Calculations on Al5Sb3Te3 (Pmm2) with HSE06 hybrid DFT yield a calculated min. direct gap of 1.61 eV, a calculated energy gap including spin-orbit interaction of 1.43 eV, a ρ_calc of 4.30 g cm⁻³ and an E_hull (compound itself excluded from the hull) of 15 meV atom⁻¹.
Calculations on nitratine (sodium nitrate) (#167) with r2SCAN meta-GGA yield a calculated min. direct gap of 3.94 eV.
Calculations on ScAsTe (Pnma) with r²SCAN+D4 yield a calculated min. direct gap of 0.37 eV.
Calculations on C2 Dy1 K1 O6 (#15) with HSE06 hybrid DFT (remark: 4f levels left out) yield a calculated min. direct gap of 6.29 eV.
With HSE06 hybrid DFT, we obtain for CuZn2InSe4 (I-42m) a calculated min. direct gap of 1.48 eV.
Calculations on defect chalcopyrite zinc gallium selenide (#82) with HSE06 hybrid DFT yield a calculated min. direct gap of 2.49 eV, a ρ_calc of 5.04 g cm⁻³ and an E_hull (compound itself excluded from the hull) of -26 meV atom⁻¹. Experiment gives ZnGa2Se4 (I-4) a band gap of 2.2 eV (defect chalcopyrite, 298 K, approximate) and a density of 5.21 g/cm³ (defect chalcopyrite, structure assignment uncertain).
Calculations on monoclinic perovskite bismuth scandate with HSE06 hybrid DFT yield a calculated min. direct gap of 4.18 eV, a calculated energy gap including spin-orbit interaction of 3.73 eV, a ρ_calc of 7.26 g cm⁻³ and an E_hull (compound itself excluded from the hull) of 36 meV atom⁻¹.
With HSE06 hybrid DFT, we obtain for perovskite magnesium metagermanate (#62) a calculated min. direct gap of 4.99 eV. Experiment gives MgGeO3 (Pbca) an optical gap of 5.68 eV (polycrystal, 295 K, diffuse reflectance).
Calculations on 3R-molybdenum disulfide (#160) with HSE06 hybrid DFT yield a calculated min. direct gap of 2.14 eV.
Calculations on In1 Na1 S2 (#166) with HSE06+D3 yield a calculated min. direct gap of 3.13 eV, a calculated energy gap including spin-orbit interaction of 2.88 eV, a ρ_calc of 4.23 g cm⁻³ and an E_hull (compound itself excluded from the hull) of -87 meV atom⁻¹. Experimentally, it has a band gap of 2.3 eV.
Calculations on CaIn2O4 (Pnma) with HSE06 hybrid DFT yield a calculated min. direct gap of 3.58 eV, a calculated energy gap including spin-orbit interaction of 3.57 eV, a ρ_calc of 6.31 g cm⁻³ and an E_hull (compound itself excluded from the hull) of 9 meV atom⁻¹. Experiment gives it a band gap of 3.2 eV (powder, approximate, RuO2-loaded photocatalyst) and a band gap of 3.88 eV (orthorhombic, powder, diffuse reflectance).
With HSE06 hybrid DFT, we obtain for Ag2HgGeS4 (Pc) a calculated min. direct gap of 1.58 eV, a calculated energy gap including spin-orbit interaction of 1.57 eV, a ρ_calc of 5.47 g cm⁻³ and an E_hull (compound itself excluded from the hull) of -15 meV atom⁻¹. In experiments on Ag2HgGeS4 (orthorhombic), the density is 5.629 g/cm³ (calculated from X-ray cell).
Calculations on F1 Ho1 Se1 (#62) with HSE06 hybrid DFT (remark: 4f levels left out) yield a calculated min. direct gap of 4.19 eV.
With HSE06 hybrid DFT, we obtain for Ca1 Ge1 O5 Ti1 (#15) a calculated min. direct gap of 4.53 eV and a calculated energy gap including spin-orbit interaction of 4.48 eV.
Calculations on aluminate sodalite Sr4Al6O12Se with HSE06 hybrid DFT yield a calculated min. direct gap of 4.12 eV and a calculated energy gap including spin-orbit interaction of 4.03 eV.
Calculations on Na2HgF6 (P21/c) (no spin) with r2SCAN meta-GGA yield a calculated min. direct gap of 0.51 eV.
With HSE06 hybrid DFT, we obtain for Hf1 O3 Zn1 (#167) a calculated min. direct gap of 5.28 eV.
Calculations on HgCd2O3 (R-3m) with HSE06 hybrid DFT yield a calculated min. direct gap of 1.48 eV.
Calculations on Cs1 O3 Tb1 Zn1 (#63) with HSE06 hybrid DFT (remark: 4f levels left out) yield a calculated min. direct gap of 4.61 eV.
With HSE06 hybrid DFT, we obtain for lithium orthotitanate (Li4TiO4) (#63) a calculated min. direct gap of 6.53 eV.
Calculations on MgFeBr4 (P-1) with r²SCAN+U yield a calculated min. direct gap of 3.22 eV and a calculated energy gap including spin-orbit interaction of 3.18 eV.
With r²SCANh, we obtain for nickel tungstate (NiWO4) (#13) a calculated min. direct gap of 3.68 eV, a calculated energy gap including spin-orbit interaction of 3.55 eV, a ρ_calc of 8.02 g cm⁻³ and an E_hull (compound itself excluded from the hull) of -66 meV atom⁻¹. As measured, it has a band gap of 2.97 eV (wolframite). As measured, NiWO4 (P2/c) has a smallest direct gap of 3.0 eV (nanostructure, UV-Vis-NIR absorbance).
With r²SCANh, we obtain for alpha-zinc metaphosphate a calculated min. direct gap of 6.89 eV, a ρ_calc of 3.65 g cm⁻³ and an E_hull (compound itself excluded from the hull) of -38 meV atom⁻¹. In experiments on ZnP2O6 (amorphous), the density is 2.88 g/cm³ (melt-quenched glass).
With HSE06 hybrid DFT, we obtain for O3 Pa1 Tl1 (#221) a calculated min. direct gap of 4.20 eV.
Calculations on Ruddlesden–Popper Sr3Ti2O7 with HSE06 hybrid DFT yield a calculated min. direct gap of 3.76 eV, a calculated energy gap including spin-orbit interaction of 3.47 eV, a ρ_calc of 5.08 g cm⁻³ and an E_hull (compound itself excluded from the hull) of -2 meV atom⁻¹. As measured, Sr3Ti2O7 (I4/mmm) has a band gap of 3.2 eV (layered perovskite).
Calculations on Ca2 H4 Pd1 (#139) with HSEsol yield a calculated min. direct gap of 1.21 eV, a calculated energy gap including spin-orbit interaction of 0.60 eV, a ρ_calc of 3.74 g cm⁻³ and an E_hull (compound itself excluded from the hull) of 19 meV atom⁻¹.
Calculations on O4 Ta1 Zr1 (#12) with HSE06 hybrid DFT yield a calculated min. direct gap of 1.17 eV, a ρ_calc of 7.63 g cm⁻³ and an E_hull (compound itself excluded from the hull) of 93 meV atom⁻¹.
With HSE06 hybrid DFT, we obtain for Ca1 Ga2 P2 (#194) a calculated min. direct gap of 1.55 eV, a ρ_calc of 3.80 g cm⁻³ and an E_hull (compound itself excluded from the hull) of -32 meV atom⁻¹. Experimentally, it has a density of 3.853 g/cm³ (hexagonal, single crystal, 200 K, X-ray density).
With HSE06 hybrid DFT, we obtain for β-sodium aluminate a calculated min. direct gap of 5.76 eV.
Calculations on bismuth tellurobromide (BiTeBr) (#59) with HSE06 hybrid DFT yield a calculated min. direct gap of 1.03 eV. Experimentally, BiTeBr (P3m1) has a smallest direct gap of 0.5 eV (295 K, absorption edge).
With r2SCAN meta-GGA, we obtain for Cs2 F5 V1 (#123) a calculated min. direct gap of 1.23 eV.
Calculations on Nd5 O12 Pd2 (#12) with HSE06 hybrid DFT (remark: 4f levels left out) yield a calculated min. direct gap of 0.33 eV.